First-principles data

With r2SCAN with HSE06 band edges, we obtain for an Al self-interstitial in Al1 Ga3 O6 [P1̄] (remark: further charges may be stable) a (1+/3+) thermodynamic transition level above the valence band edge of 3.96 eV and a (1+/3+) thermodynamic transition level below the conduction band edge of 0.68 eV. Calculations on substitutional Sb on the Ge site in Ge5 Si11 [P1] (site 1a at 0.49 0.43 0.69, in the growth that favours it most) with r2SCAN with HSE06 band edges (remark: further charges may be stable) yield a formation energy (charge +1, Fermi level at VBM) of 0.16 eV and a formation energy (charge 0, Fermi level at VBM) of 1.21 eV. Calculations on the (110) Ba1 Ga2 O4 surface [Cmc2₁] (terminated by GaO₂ over Ba) with r²SCAN yield an occupied surface-state energy relative to the VBM of 0.90 eV and a mean of the two principal surface stresses (tension positive) of 0.2 N/m. Calculations on 2H-MoTe₂ [P6₃/mmc] with r2SCAN+rVV10 yield a V/N of 25.7 Å³/atom. Experiment gives it a volume of 24.96 Å³/atom (diffraction).